Calculated properties

According to HSE06, InAl₂As₂Sb (Pm) has a formation energy from the elements of -0.4 eV/atom.

According to r2SCAN, B₃N₂P (I4̄m2) (under an applied pressure of 5 GPa) has a relative change in volume ΔV/V0 of -1.740 %.

At the MACE-MPA-0 (machine-learned potential) level, ScZr₃C (Pm3̄m) shows a bulk modulus of 109 GPa.

At the MACE-MPA-0+D3(BJ) (machine-learned potential) level, ScSeF (C2/m) (under biaxial strain of +0.75% in the (001) plane) shows a lowest q = 0 optical phonon frequency ν_opt (minus sign if imaginary) of 84.47 cm-1.

According to WC, InGaSb₂P₄ (Amm2) has a calculated bandgap energy of 0.0 eV.

According to r2SCAN, ZrTi₂Pt₃Si₃ (P3m1) (under biaxial strain of +2% in the (0001) plane) has a volume per atom of 18 A^3/atom.

At the MACE-MPA-0 (machine-learned potential) level, ordered BeSe₀.₇₅S₀.₂₅ (Amm2) shows a formation energy from the elements of -0.8 eV/atom.

As measured, TiIr3 (Pm-3m) at ambient pressure has a = 3.858 Å (diffraction). According to r2SCAN, L12 TiIr₃ (Pm3̄m) (under an applied pressure of 5 GPa) has a length of lattice vector a of 3.832 Å, a crystal density of 18.44 g/cm³, an average distance from each atom to its closest neighbor of 2.709 Å, a min. Ti–1NN distance of 2.709 Å, a largest Ti–ligand distance in the first coordination shell of 2.709 Å and a relative change in volume ΔV/V0 of -1.501 %.

At the HSE06 level, CsScCdF₆ (P312) shows a lowest q = 0 optical phonon frequency ν_opt (minus sign if imaginary) of 54.09 cm-1.

According to r2SCAN, Rb₄I₃BrF₄ (Amm2) (remark: without LO-TO splitting) has a maximum zone-center phonon frequency (no LO-TO splitting) of 266 cm-1.

As measured, TaNO (C2/m) has a smallest direct gap of 2.59 eV (powder, optical). At the LDA level, anatase-type TaNO shows a calculated minimum direct band gap of 1.829 eV.

According to LDA (VWN), antiperovskite Co₃MgC has a net spin moment of 0.2 Bohr magnetons per atom.